Computed values

AlN (P63/mmc), +0.75% uniaxial strain along [11-20]
functional: GGA-PBE
cell volume per atom: 8.7 Å³/atom
measured: unstrained AlN (P63mc): volume = 10.43 Å³/atom (diffraction)

HfZrSe$_4$ (C2/m)
functional: PBE+D3(BJ)
cell volume per atom: 24.3 Å³/atom